First-principles data

Calculations on Ag₂UO₄ (No. 139) with revTPSS yield a calculated band gap of 0.82 eV.
With QSGW, we obtain for LaF₃ (No. 194) (+2% uniaxial strain along [0001]) a calculated band gap of 12.80 eV. When unstrained LaF3 (P-3c1) is measured, the optical gap is 10.1 eV (295 K, synchrotron VUV absorption edge).
Calculations on Ti₂Sn₃S₅Se₅ (No. 8) with LDA yield a calculated band gap of 0.21 eV.
With HSE06, we obtain for ordered LuSe₀.₈S₀.₂ (No. 139) (-3% biaxial strain in the (001) plane) a calculated band gap of 0.00 eV.
Calculations on La5CoSn (P4/mmm) with revTPSS yield a calculated band gap of 0.00 eV.
Calculations on MgZn₂SeTe₂ (No. 156) with HSE06 yield a calculated band gap of 1.55 eV.
Calculations on TiSn₂O₆ (No. 162) (P-31m order with 67% unlike pairs) with MN15 yield a calculated band gap of 5.88 eV.
Calculations on ordered Hf₀.₅Zr₀.₅Se₂ (No. 10) (on the lattice of ZrTiSe4) with vdW-DF-C09 (remark: doubtful: the gap is so narrow that the bands may be crossed or inverted) yield a calculated band gap of 0.10 eV.